{"compound": "ordered Zr₀.₂₅Ti₀.₇₅O₂", "space_group": "Immm, No. 71", "method": "r²SCAN", "hole effective mass (harmonic mean over directions) [mₑ]": 2.169}
{"compound": "Ni₃TiSi₃Ge", "space_group": "Pm, No. 6", "method": "GGA-PBEsol", "remark": "doubtful: it includes the strain energy of another functional's geometry", "enthalpy of formation [eV atom⁻¹]": -0.41}
{"compound": "AlYIn₂Sc₂N₆", "space_group": "Cm, No. 8", "method": "r²SCAN", "calculated minimum vertical band gap [eV]": 2.228}
{"compound": "CoBiO₂S", "space_group": "Pmm2, No. 25", "method": "rev-vdW-DF2", "volume per atom [Å^3/atom]": 14.9}
{"compound": "K2SnCl6", "space_group": "Fm-3m", "system": "at 1 GPa", "method": "LDA (VWN)", "remark": "doubtful", "hole effective mass (harmonic mean over directions) [mₑ]": 1.199}
{"compound": "Cu₂WS₄ (copper tungsten sulfide)", "system": "2D form, under an in-plane biaxial strain of +2%", "method": "PET-OMat-S (machine-learned potential)", "remark": "without LO-TO splitting", "highest phonon wavenumber at q = 0 (without LO–TO splitting) [1/cm]": 442}
{"compound": "Pb2ZrTiO6", "space_group": "Cm", "method": "MACE-MPA-0+D3(BJ) (machine-learned potential)", "compression modulus [GPa]": 111, "lab value": "PbZr0.5Ti0.5O3 (alloy): bulk modulus = 76 GPa (ceramic, sample possibly porous)"}
{"compound": "ordered W₃Ga₀.₅Al₀.₅", "space_group": "Pm-3, No. 200", "method": "MACE-MPA-0 (machine-learned potential)", "shear modulus (VRH average) [GPa]": 137.1, "isotropic Young's modulus in the Voigt–Reuss–Hill (VRH) scheme [GPa]": 355.2, "elastic stiffness coefficient c11 [GPa]": 542.4, "elastic stiffness coefficient c12 [GPa]": 162.6, "elastic stiffness coefficient c44 [GPa]": 110.0, "polycrystalline Poisson's ratio ν (Hill average)": 0.295}
{"compound": "Ag2MnSnS4", "space_group": "I-42m", "method": "GGA-PBEsol", "largest single-site spin moment (m_max) [μ_B]": 4.085}
{"compound": "AlPtCoTi", "space_group": "P4mm, No. 99", "method": "SevenNet-l3i5 (machine-learned potential)", "elastic stiffness coefficient c11 [GPa]": 196.1, "elastic stiffness coefficient c12 [GPa]": 207.1, "elastic stiffness coefficient c13 [GPa]": 205.2, "elastic stiffness coefficient c33 [GPa]": 253.5, "elastic stiffness coefficient c44 [GPa]": 69.82}
{"compound": "Al6Sb5As", "space_group": "Pm", "system": "+3% uniaxial strain along [100]", "method": "PET-MAD-S 1.6 (machine-learned potential)", "E_strained − E_unstrained [meV atom⁻¹]": 6.264, "uniaxial stress σ (positive in tension) [GPa]": 2.370}
{"compound": "Ga5AlP6", "space_group": "Cm", "system": "+2% biaxial strain in the (001) plane", "method": "GGA-PBEsol", "a-axis length [Å]": 6.798, "cell length b [Å]": 11.78, "c-axis lattice parameter [Å]": 6.626, "mass density [g/cm3]": 3.741, "average nearest-neighbor distance ⟨dNN⟩ [Å]": 2.360, "smallest first-neighbour distance of gallium [Å]": 2.358}
{"compound": "GeO₂ (germanium dioxide)", "space_group": "P6₄22, No. 181", "method": "rev-vdW-DF2", "volume per atom [Å^3/atom]": 16.7, "lab value": "GeO2 (P42/mnm): volume = 9.23 Å³/atom (diffraction)"}
{"compound": "Al2PBi", "space_group": "R3m", "method": "GGA-PBE", "remark": "doubtful", "electronic density of states near the Fermi level (within about 0.2 eV) [states/eV per atom]": 0.045}
{"compound": "SnHfSr₂O₆", "space_group": "C2/m, No. 12", "system": "pressure: 8 GPa", "method": "GGA-PBEsol", "remark": "doubtful", "conduction-band effective mass [mₑ]": 0.40}
{"compound": "Al2AsSb", "space_group": "Cm", "system": "-0.8% biaxial strain in the (100) plane", "method": "GGA-PBEsol", "a-axis length [Å]": 21.84, "cell length b [Å]": 4.159, "c-axis lattice parameter [Å]": 7.195, "mass density [g/cm3]": 4.045, "average nearest-neighbor distance ⟨dNN⟩ [Å]": 2.520, "smallest first-neighbour distance of antimony [Å]": 2.593}